Crystal; Space group; System; Functional; Cell volume per atom [A^3/atom]; experiment
monoclinic ScBAs2; No. 8; -; DFT (PBE); 17.5; -
fluorite-type PtGa2; -; -; DFT (PBE); 18.2; volume 17.21 Å³/atom (diffraction)
orthorhombic ordered Al0.75Ga0.25P0.5As0.5; No. 42; -; DFT (PBEsol); 22.0; -
orthorhombic ordered Sn0.5Si0.5O2; No. 31; -; DFT (PBE); 10.2; -
rhombohedral GeHfCSn; No. 160; at 1 GPa; DFT (PBEsol); 20.3; -
monoclinic ordered Ta0.2Nb0.8P; No. 12; -; optB88-vdW; 16.6; -
rhombohedral MoSeTe; No. 160; -; DFT (LDA); 21.7; -
Ga8P3As5; Amm2; -; DFT (LDA); 21.2; -
rutile tin dioxide; -; +2% biaxial strain in the (001) plane; DFT (PBE); 13.0; unstrained SnO2 (P42/mnm): volume 11.92 Å³/atom (diffraction)
NiAs-type barium oxide; No. 194; -; DFT (PBE); 20.9; -
FeVCrO4; Imma; -; PBE+U; 11.3; -
monoclinic ordered Ge0.25Si0.75O2; No. 12; +2% biaxial strain in the (100) plane; DFT (PBEsol); 8.4; -